Computed values

Crystal; Space group; Case; Functional; Result; observed
LiNiPO4; Pnma; -; r²SCAN+D3; volume 9.6 Å³/atom; volume = 9.81 Å³/atom (diffraction)
Ba₂B₆O₁₃H₄; P2₁, #4; structure relaxed at the r²SCAN level; B3LYP; calculated least direct gap 7.55 eV; -